First-principles data

r²SCAN run on monoclinic Ba4P2FBr (P2/m) finished: average volume per atom = 34.2 Å³ per atom
GGA-PBEsol run on orthorhombic barium indium silicide (Ba2In3Si) (Amm2) finished: average volume per atom = 32.1 Å³ per atom
HSE run on hexagonal calcium strontium iodide (Ca2SrI6) (P-62m) finished: average volume per atom = 36.6 Å³ per atom
GGA-PBEsol run on orthorhombic Au-Zn-Al compound Au5ZnAl2 (Cmmm) finished: average volume per atom = 16.1 Å³ per atom
DFT-LDA run on TlCu4S3 (P4/mmm) finished: average volume per atom = 16.0 Å³ per atom
B3LYP run on tetragonal zinc silicon diphosphide (P-4m2) finished: average volume per atom = 19.7 Å³ per atom
HSE run on orthorhombic cadmium platinum tin oxide (CdPtSn2O6) (Cmmm), +0.75% [001] uniaxial strain finished: average volume per atom = 12.5 Å³ per atom
HSE run on orthorhombic ordered In0.6Al0.4P0.6As0.4 (Imm2), (001) plane strained biaxially by -2% finished: average volume per atom = 24.0 Å³ per atom
WC run on damiaoite (PtIn2) finished: average volume per atom = 22.0 Å³ per atom; vs experimental value: volume 21.48 Å³/atom (diffraction)
r²SCAN run on K6Cu2IBr3 (C2) finished: average volume per atom = 38.3 Å³ per atom
r²SCAN run on tetragonal Au-Ag-Cu compound AuAgCu2 (I4/mmm) finished: average volume per atom = 14.4 Å³ per atom
HSE run on orthorhombic La-Cu-In compound LaCu4In (Cmmm) finished: average volume per atom = 18.0 Å³ per atom